Crystal	Space group	Case	lab value	Theory	Remark	Average volume per atom [Å³/atom]
magnesium mercury sulfide (Mg3HgS4)	P-43m, #215	(110) in-plane biaxial strain of +1%	-	vdW-DF-cx	-	24.1
Ti2WAl3 intermetallic	Cmmm, #65	-	-	PBEsol	-	15.4
MgYAu2 intermetallic	Fm-3m, #225	-	-	LDA	-	19.4
Ti3TaIn2 intermetallic	P4/mmm, #123	-	-	LAK	-	19.4
CoCuAl2 intermetallic	Imm2, #44	-	-	MACE-MPA-0 (machine-learned potential)	doubtful: it relaxed to a cell whose proportions differ from the given one's by over 8%	12.4
tin disulfide	Pbcn, #60	-	-	PBEsol	-	22.1
AgTaWMo intermetallic	Pm, #6	-	-	LDA	-	16.0
cadmium chloride	P42/mnm, #136	-	CdCl2 (R-3m): volume 24.94 Å³/atom (diffraction)	PBEsol	-	24.9
InGaSSe2	Cc, #9	-	-	LDA	-	28.9
barium aluminum indium oxide (Ba2AlInO5)	Fmm2, #42	-	Ba2AlInO5 (P63/mmc): volume 15.78 Å³/atom (diffraction)	r2SCAN+D3(BJ)	-	15.3
cubic zirconium trialuminide	-	-	ZrAl3 (I4/mmm): volume 17.28 Å³/atom (diffraction)	PBEsol	-	16.9
CoPd5	P-62m	-	-	PET-OMat-S (machine-learned potential)	-	14.8
Hg2Zn4S5Se	R3m, #160	-	-	PBEsol	-	21.7
sulfur	Cmme, #67	8 GPa	S (Fddd) at ambient pressure: volume 25.32 Å³/atom (diffraction)	HSE06+D3	-	18.7
Pt7Ga intermetallic	Fm-3m, #225	-	-	GFN1-xTB (tight binding)	-	16.5
RuCu3	Cmmm	-	-	BEEF-vdW	-	12.8
Ta2Ru2IrCo3 intermetallic	C2/m, #12	-	-	PBEsol	-	13.2
gallium aluminum arsenide (Ga3Al5As8)	P3m1, #156	-	-	PET-MAD-S 1.6 (machine-learned potential)	-	22.9
magnesium aluminate	Cmcm, #63	ε_[100] = +2.25%, uniaxial	unstrained MgAl2O4 (Fd-3m): volume 9.42 Å³/atom (diffraction)	rigid-ion Morse (force field)	-	8.6
Pt3Al	Pm-3m	-	-	LDA	-	14.3
zirconium niobium carbide (ZrNb3C4)	I4/mmm, #139	-	-	GAM	-	11.4
IrAu3 intermetallic	I4/mmm, #139	-	-	SOGGA	-	16.0
CaPtGeSi2	I4mm, #107	-	-	HISS	-	18.1
Hg4ZnSe4Te	Imm2, #44	-	-	LDA	-	27.9